First-principles data

HISS+SOC run on W2Mo3S10 in Cm, nanosheet, 1 layer finished: calculated band gap = 2.11 eV [experiment: Mo0.6W0.4S2 (alloy, P63/mmc): optical gap 1.83 eV (film, 5.2 nm, A exciton peak in optical transmission)]
r2SCAN+D4 run on Ga6NP5 in P3m1, neutral missing phosphorus atom (site 3 of 5), 48-atom cell (remark: doubtful: the moment doesn't fit the electron count, so bands are partly filled on this k-mesh) finished: net spin moment of the cell = 0.778 μB, largest spin moment on one atom = 0.042 μB
DFT-PBEsol run on Mn4GeS8, slab cut parallel to the (001) plane, about 14 Å thick (on the ordered crystal's own axes), with Te for the outermost S (remark: doubtful) finished: net magnetic moment = 0.20 μB per atom
CAM-B3LYP run on NaSbSeS in P2/m finished: onset of strong absorption (10 per μm) = 4.462 eV, reflectance at 589 nm = 21.67 %, refractive index at 589 nm = 2.742, extinction coefficient at 589 nm = 0.000, refractive index at 193 nm = 3.537, extinction coefficient at 193 nm = 2.858
HISS run on BaIrGa2 in R-3m, (11-20) surface, 12.8 Å film (remark: doubtful: it includes the strain energy of another functional's geometry) finished: surface energy = 0.99 J/m²
N12 run on Ba8ZnGa2 in P-1 finished: density of states within about 0.4 eV of the Fermi level = 1.098 states/eV per atom
DFT-r2SCAN run on Zr2PdGe2 in C2/m finished: density of states within about 0.4 eV of the Fermi level = 0.454 states/eV per atom
TASK run on ZrS2Br2, chlorine on the bromine site in a sheet, 6.25% Cl (remark: doubtful: the result may have an error that comes from the set-up or the analysis) finished: electron affinity = 4.24 eV